Simulation summary

We ran r²SCAN on the (100) surface of eta2-AlCu (C2/m) (6.0 Å film) (remark: doubtful) and found that its electronic density of states near the Fermi level (within about 0.2 eV) is 0.352 states/eV per atom.

When V_Cd^0 in Zn2CdMgO4 (Pm) (32-atom supercell, referenced to the pure elements) is calculated with DFT-LDA (remark: doubtful: it includes the strain energy of another functional's geometry), the E_f is 5.03 eV.

We ran PW91 on Sc2GaN3 (10-10) (P-3m1) (d_slab = 8.2 Å) and found that its EA is 3.51 eV.

When the (010) surface of In2Hf2O7 (C2/m) (9.0 Å film) is calculated with GGA-PBE, the EA is 4.29 eV.

We ran r²SCAN on the (010) surface of BaAg2TiS4 (I222) (7.0 Å film) and found that its average nearest-neighbor distance is 2.427 Å, its z_max − z_min of the slab's atomic positions is 6.495 Å and its shortest interatomic distance is 2.255 Å.

We ran GGA-PBEsol on Zn2MnCa (100) (P4/nmm) (d_slab = 4.0 Å) and found that its γ_surf is 0.85 J m-2.

When the (110) surface of rock-salt HfC (Fm-3m) (6.6 Å film) is calculated with r²SCAN, the electronic density of states near the Fermi level (within about 0.2 eV) is 0.167 states/eV per atom.

When VHfO4 (100) (Cmmm) (d_slab = 13.1 Å) is calculated with DFT-LDA (remark: doubtful), the WF is 6.26 eV.

We ran GGA-PBEsol on In2CTe (11-20) (R3m) (d_slab = 5.9 Å) and found that its IP is 4.66 eV.

When In3AsSb2 (P3m1) is calculated with SevenNet-0 (machine-learned potential), the formation energy per atom is -0.14 eV per atom.

We ran GGA-PBEsol on In_Ge (site 2 of 2) in Ge3SiO8 (C2) (substituted fraction x = 1/6) and found that its net magnetic moment of the simulation cell (spin only) is 1 μ_B and its largest on-site spin moment is 0.203 μ_B.

Experiment gives SnSe2 (P-3m1) an electron affinity of 5.18 eV (n-type). We ran PBE+D3 on a sheet of 1T-SnSe2 (P-3m1) (3 layers) and found that its EA is 5.42 eV.

When NiFeMn (11-20) (P3m1) (d_slab = 3.6 Å) is calculated with MEAM (force field), the γ_surf is 1.94 J m-2.

When the (111) surface of PbF2 (Fm-3m) (10.2 Å film) is calculated with r²SCAN (remark: doubtful: it includes the strain energy of another functional's geometry), the γ_surf is 0.27 J m-2.

We ran PBE+D3(BJ) on As substituting for Se in rock-salt CaSe (Fm-3m) (1 in 16) (remark: doubtful: it includes the strain energy of another functional's geometry) and found that its substitution energy is 3.10 eV.

We ran GGA-PBEsol on beta-ZrSi (110) (Cmcm) (d_slab = 7.0 Å) and found that its γ_surf is 2.65 J m-2.

When a free-standing 2D crystal of Ga2SeS (P3m1) (1-layer slab) is calculated with r²SCAN (remark: doubtful), the IP is 6.45 eV.

We ran rev-vdW-DF2 on Ge5STe4 (Cm) and found that its calculated largest energy gap near the Fermi level is 0.565 eV and its calculated electronic gap between occupied and empty levels is 0.565 eV.

We ran DFT-LDA on SnS (010) (Pnma) (d_slab = 8.0 Å) and found that its γ_surf is 0.60 J m-2.

Measurements on AlN (P63mc) find a volume of 10.43 Å³/atom (diffraction). When w-AlN is calculated with GGA-PBEsol, the volume is 10.5 Å³ per atom.

When Sc2Ge2S5 (P-3m1) is calculated with HSE, the calculated E_gap is 1.37 eV.

We ran vdW-DF-C09 on a (0001) thin film of Ag (t ≈ 14 Å, outermost Ag atoms replaced with In) and found that its calculated E_gap is 0.00 eV.

When Ga substituting for Ni (next to 8 Al) in MnNi3Al2 (P4/mmm) (1 in 12) is calculated with r²SCAN, the unit cell dimension a is 2.905 Å, the unit-cell parameter c is 8.696 Å, the average nearest-neighbor distance at the 8-coordinate dopant site is 2.599 Å and the volume change per atom is 2.447 %.

When wurtzite CuCl (10-10) (d_slab = 12.9 Å) is calculated with GGA-PBEsol, the EA is 4.25 eV.